DFT results

Q: What does PBEsol give for anatase (TiO₂) (+3% biaxial strain in the (001) plane) (remark: doubtful)?
A: The minimum optical phonon frequency ω_min at the Γ point (imaginary modes negative) is 46.57 1/cm.

Q: What does PBE give for Hg₂BiBr (No. 166) (at 6 GPa)?
A: The atomic volume is 27.0 Å3/atom.

Task: estimate the PET-MAD-S 1.6 (machine-learned potential) result for TiW (No. 65) (+3% uniaxial strain along [010]) (remark: without LO-TO splitting).
Answer: highest-frequency Γ mode without LO–TO splitting 228 1/cm

Q: What does PBEsol give for Ba2SrTi3O9 (Amm2) (-2.4% biaxial strain in the (001) plane)?
A: The longest Sr bond length in the first coordination shell is 2.971 angstrom and the perpendicular strain ε_⊥ along the (001) normal is 1.584 %.

Q: What does PBE+D3(BJ) give for NbMo₂ReS₈ (No. 187)?
A: The net spin moment is 0.03 Bohr magnetons per atom.

Q: What does GFN1-xTB (tight binding) give for WMoS₃Se (No. 156)?
A: The harmonic mean of the directional hole effective masses is 0.786 m_0.

Q: What does LDA give for ordered AlP₀.₅Sb₀.₅ (No. 216) (remark: doubtful: it includes the strain energy of another functional's geometry)?
A: The energy relative to the P-4m2 ordering is 14.97 meV/atom.

Task: estimate the PBEsol result for Sc₂MgTl (No. 225).
Answer: electronic density of states near the Fermi level (within about 0.2 eV) 1.008 states/eV per atom and ⟨v_F⟩ 1.965 10⁵ m/s

Task: estimate the PBE result for Ru2CoNiSi8 (P2/m).
Answer: a 6.603 angstrom, b-axis length 3.829 angstrom, cell parameter along the c axis 7.044 angstrom, density 5.341 g/cm³, ⟨d_NN⟩ 2.337 angstrom and angle β between the conventional lattice vectors a and c 108.1 °

Q: What does PBE+D3(BJ) give for W₂Mo₂S₅Se₃ (No. 156) (-1.5% biaxial strain in the (0001) plane)?
A: The a is 3.150 angstrom, the cell parameter along the c axis is 24.81 angstrom, the density is 7.453 g/cm³, the ⟨d_NN⟩ is 2.438 angstrom, the shortest center-to-vertex distance in the S coordination polyhedron is 2.399 angstrom and the longest S bond length in the first coordination shell is 2.400 angstrom.

Experimentally, Ni (Fm-3m) has a C12 of 155 GPa (single crystal, mean of published measurements), a C44 of 124.2 GPa (single crystal, 298 K), an ordered moment of 0.6 μB (fcc, for Ni, 0 K, neutron diffraction), a Poisson's ratio of 0.3 (fcc, 298 K), a longitudinal speed of sound of 5.83 km/s and a transverse speed of sound of 2929 m/s (293 K, unmagnetised, soft).
Q: What does PBEsol give for Ni?
A: The stiffness matrix element C12 is 184.0 GPa, the stiffness matrix element C44 is 147.5 GPa, the highest spin magnetic moment among all atomic sites is 0.616 μB, the ν_H is 0.298, the longitudinal wave velocity of the polycrystalline aggregate is 6.258 km/s and the polycrystalline transverse sound velocity is 3.354 km/s.

Task: estimate the PBE result for NaLiTaNbO₆ (No. 5) (-2% biaxial strain in the (100) plane) (remark: doubtful).
Answer: CBM effective mass 3.32 m_0

In experiments on Sb (R-3m), the Poisson's ratio is 0.33 (293 K).
Q: What does LDA give for Sb (Pm-3m)?
A: The ν_H is 0.317.

Experiment gives CaZn2 (Imma) a formation enthalpy of -22.5 kcal/mol (298 K).
Task: estimate the PET-OMat-S (machine-learned potential) result for CaZn₂ (No. 74).
Answer: ΔE_f -0.30 eV atom⁻¹

Q: What does mBJ give for KLaHfO₄ (No. 129) (on the lattice of KLaTiO4)?
A: The harmonic mean of the directional hole effective masses is 1.780 m_0.

Q: What does SevenNet-l3i5 (machine-learned potential) give for Pt₂Pd₂GeSi₃ (No. 6)?
A: The ΔE_f is -0.58 eV atom⁻¹.

Task: estimate the r2SCAN result for Pb₂CdSe₃ (No. 164).
Answer: VRH shear modulus G 23.02 GPa, Hill Young's modulus E_H 60.88 GPa, stiffness matrix element C11 84.43 GPa, stiffness matrix element C12 43.74 GPa and stiffness matrix element C13 43.75 GPa

Q: What does GLLB-SC give for SnSi₃CGe₃ (No. 8) (-2.25% biaxial strain in the (001) plane) (remark: doubtful)?
A: The CBM effective mass is 0.33 m_0.

Task: estimate the PBE+D3(BJ) result for AlB2N2P (Cm) (-0.5% biaxial strain in the (001) plane).
Answer: atomic volume 11.1 Å3/atom

Q: What does HSEsol give for Na₃V₆N₁₁ (No. 100) (at 5 GPa)?
A: The theoretical minimum direct energy gap is 2.041 eV.

Task: estimate the PBE result for Sc8Zr3Fe4 (Fm-3m).
Answer: atomic volume 19.1 Å3/atom

Task: estimate the HSE06 result for NaCuH₂Se₂ (No. 49).
Answer: theoretical energy gap 2.45 eV

Q: What does PBE give for Co₃NiSi₈ (No. 221)?
A: The atomic volume is 12.9 Å3/atom.

Task: estimate the PW91 result for Ta₂O₅ (No. 25).
Answer: CBM effective mass 0.57 m_0